TbRhIn (P-62m): theory against experiment

Volume
- calculated, DFT (PBE): 21.59 Å³/atom
- calculated, r2SCAN meta-GGA: 21.13 Å³/atom
- experiment: 21.02 Å³/atom (diffraction)